With HSE06, we obtain for Al2 Ga1 Li3 S6 in C2 a computed band gap of 3.04 eV. Calculations on the (101̄0) surface plane of WZ AlAs (d_slab = 10.5 Å) with HSE06@PBE yield a computed band gap of 2.25 eV. When bulk AlAs (F-43m) is measured, the band gap is 2.16 eV (298 K). Calculations on B6 Ba3 O16 Sn2 in P1̄ with HSE06 yield a computed band gap of 4.69 eV. Calculations on the (010) surface plane of Rb1 Te1 Tl1 in Pnma (d_slab = 7.7 Å) with r2SCAN+D3(BJ) yield a computed band gap of 1.38 eV. With HSE06, we obtain for Pb4 S1 Se1 Te2 in Pmm2 a computed band gap of 0.99 eV. With PBE, we obtain for the (110) surface of PdPt2Ni in Pmmm (8.9 Å film) a computed band gap of 0.00 eV. Calculations on HfO2 in P42/nmc with MS2 yield a computed band gap of 4.95 eV. Experimentally, HfO2 (phase not stated) has a band gap of 6.0 eV (gate oxide). Calculations on γ-LiAlO₂ with HSE06@PBE yield a computed band gap of 6.43 eV. With optB88-vdW, we obtain for the (112̄0) surface plane of ordered PbTe₀.₅S₀.₅ in R3̄m (d_slab = 6.5 Å) a computed band gap of 0.00 eV. Calculations on the (110) surface of Au in Fm-3m (17.3 Å film) with PW91 yield a computed band gap of 0.00 eV. As measured, bulk Au (Fm-3m) has a band gap of 0 eV (a metal, no gap). Calculations on the (010) surface plane of Ge2 N2 O1 in Cmc2₁ (d_slab = 8.8 Å) with HSE06@PBE yield a computed band gap of 2.78 eV. With AM05, we obtain for Hf4 Ir1 Si8 Ti3 in Pm a computed band gap of 0.00 eV. Calculations on the (112̄0) surface plane of ordered Mg₀.₄Zn₀.₆S in R3m (d_slab = 7.7 Å) with PBEsol yield a computed band gap of 2.76 eV. Calculations on fluorite MgF2 in Fm-3m with PW91 yield a computed band gap of 6.28 eV. As measured, MgF2 (P42/mnm) has an optical gap of 11.8 eV (single crystal, approximate one-photon absorption edge). Calculations on the (112̄0) surface plane of ordered Sn₀.₅Ge₀.₅Te in C2/m (d_slab = 8.6 Å) with HSE06 yield a computed band gap of 0.71 eV. Calculations on the (001) surface plane of scheelite-type ZrSiO₄ (d_slab = 13.1 Å) with HSE06@PBE yield a computed band gap of 6.28 eV. Experiment gives bulk ZrSiO4 (phase not stated) a band gap of 6.5 eV (approximate). Calculations on the (110) surface of diamond-cubic Ge in Fd-3m (10.1 Å film, hydrogen-capped) with PBEsol yield a computed band gap of 0.67 eV. Calculations on the (010) surface of β-Ga2Se3 in Cc (11.7 Å film) with HSE06@PBE yield a computed band gap of 2.15 eV. As measured, bulk Ga2Se3 (β, Cc) has a band gap of 1.96 eV (300 K, indirect, electroabsorption). Calculations on the (001) surface of pyrite-type SiP2 in Pa-3 (8.5 Å film) with optB88-vdW yield a computed band gap of 0.00 eV. When bulk SiP2 (Pnma) is measured, the optical gap is 2.06 eV (5.5 K, A-exciton photoluminescence). Calculations on the (001) surface of ZnSiO3 in C2/m (11.0 Å film) with HSE06@PBE yield a computed band gap of 4.80 eV. Calculations on the (112̄0) surface plane of Co1 La1 O3 in R3̄c (d_slab = 8.1 Å) with r2SCAN yield a computed band gap of 0.34 eV. In the lab, bulk Co1 La1 O3 (R-3c) shows a band gap of 0.3 eV. With PBEsol, we obtain for Ag1 Al6 in R3̄ a computed band gap of 0.00 eV. Calculations on a (001)-oriented film of Ge1 O2 (~7 Å thick) with HSE06@PBE yield a computed band gap of 2.01 eV. Calculations on a 2D sheet of O3 Sn2 Zn1 in P2₁/m (thickness 1 layer) with PBE+D3 yield a computed band gap of 2.32 eV.